| Formula | Space group | Case | Method | Remark | Result | experiment |
|---|---|---|---|---|---|---|
| Cd3Hg2Se2Te3 | Cm, No. 8 | - | evGW@r2SCAN | - | calculated widest gap near the Fermi level 0.474 eV; calculated gap between filled and empty levels 0.474 eV | - |
| InGaAl2P4 | I-4, No. 82 | - | optB88-vdW | - | calculated widest gap near the Fermi level 1.784 eV; calculated gap between filled and empty levels 1.784 eV | - |
| Si2Se | - | neutral Se antisite on the Si site (next to 2 Se and 2 Si) in a sheet, 24-atom cell | HSE06 | - | calculated widest gap near the Fermi level 0.598 eV; calculated gap between filled and empty levels 0.598 eV | - |
| Ga3Al2As3Sb2 | Imm2, No. 44 | - | HSE06 | - | calculated widest gap near the Fermi level 1.054 eV; calculated gap between filled and empty levels 1.054 eV | - |
| TiGaF5 | C2/c, No. 15 | - | HSEsol | - | calculated widest gap near the Fermi level 2.899 eV; calculated gap between filled and empty levels 2.899 eV | - |
| MgZrTa2O8 | P2 | neutral H interstitial, 24-atom cell | HSE06 | - | calculated widest gap near the Fermi level 5.407 eV; calculated gap between filled and empty levels 0.000 eV | - |
| Ba4Nb2O9 | P6_3/m, No. 176 | Ta-for-Nb substitution, 1 in 4 | N12-SX | - | calculated widest gap near the Fermi level 5.349 eV; calculated gap between filled and empty levels 5.349 eV | - |
| SnSb2Te4 | R-3m, No. 166 | Ge-for-Te substitution (3-fold site), 1 in 16 | HSE06 | - | calculated widest gap near the Fermi level 0.237 eV; calculated gap between filled and empty levels 0.000 eV | - |
| TiS3 | P2_1/m, No. 11 | La-for-Ti substitution, 1 in 8 | HSE06+D3(BJ) | - | calculated widest gap near the Fermi level 0.809 eV; calculated gap between filled and empty levels 0.425 eV; net spin moment of the cell 1 μB; largest spin moment on one atom 0.092 μB | undoped TiS3 (P21/m): band gap 0.9 eV (77 K, photocurrent spectroscopy) |
| Ag3PS4 | Pmn2_1, No. 31 | Bi-for-Ag substitution (site 1 of 2), 1 in 12 | rev-vdW-DF2 | - | calculated widest gap near the Fermi level 1.324 eV; calculated gap between filled and empty levels 1.324 eV | undoped Ag3PS4 (Pmn21): band gap 2.43 eV (powder, diffuse reflectance) |
| Ba2SnTe3 | P-3m1, No. 164 | - | LDA | - | calculated widest gap near the Fermi level 1.306 eV; calculated gap between filled and empty levels 1.306 eV | - |
| Sr2CuO2At | R-3m | Cd substituting for Cu, 1 in 4 | RS-DDH | - | calculated widest gap near the Fermi level 1.603 eV; calculated gap between filled and empty levels 1.114 eV; net spin moment of the cell 0.999 μB; largest spin moment on one atom 0.175 μB | - |
| GaBP2 | Pmc2_1, No. 26 | Sb-for-P substitution (site 2 of 2), 1 in 16 | HSE06 | - | calculated widest gap near the Fermi level 0.785 eV; calculated gap between filled and empty levels 0.785 eV | - |
| La3CuSiS7 | P6_3, No. 173 | Se-for-S substitution (site 3 of 3), 1 in 28 | HSE06 | - | calculated widest gap near the Fermi level 2.648 eV; calculated gap between filled and empty levels 2.648 eV | - |
| Mn2Cr3GaS8 | R-3m, No. 166 | - | r2SCAN | - | calculated widest gap near the Fermi level 0.778 eV; calculated gap between filled and empty levels 0.778 eV | - |
| SrAl2P2 | P6_3/mmc, No. 194 | Si-for-Al substitution, 1 in 12 | HSE06 | doubtful | calculated widest gap near the Fermi level 0.370 eV; net spin moment of the cell 0.500 μB; largest spin moment on one atom 0.023 μB | - |